Compound & Symmetry & System & Method & Computed band gap E$_g$ [eV] & experiment \\
\hline
NbWGe$_2$Si$_2$ & Cm & - & r2SCAN+rVV10 & 0.0 & - \\
4Hb-TaSe$_2$ & - & freestanding sheet, 4L & r2SCAN+D3(BJ) & 0.0 & bulk TaSe2 (phase not stated): band gap = 0 eV (a metal, no gap) \\
α-quartz SiO2 & P3121 & - & GLLB-SC & 9.6 & optical gap = 8.5 eV (the onset of absorption, not the exciton's peak, at 80 K, by optical absorption, on a single crystal) \\
PbSnSeTe & R3m & (11-20) surface, 4.4 Å film & DFT-PBE & 1.1 & - \\
matlockite-type BiOI & - & freestanding sheet, 2L & revPBE+D3(BJ) & 1.6 & bulk BiOI (P4/nmm): band gap = 1.89 eV \\
ordered In$_{0.25}$Al$_{0.375}$Ga$_{0.375}$As & C2 & - & DFT-PBEsol & 0.5 & - \\
Al3AsSb2 & Imm2 & (010) surface, 12.7 Å film & rSCAN & 0.9 & - \\
half-Heusler ZrCoBi & - & - & hybrid DFT (HSE06) & 1.3 & - \\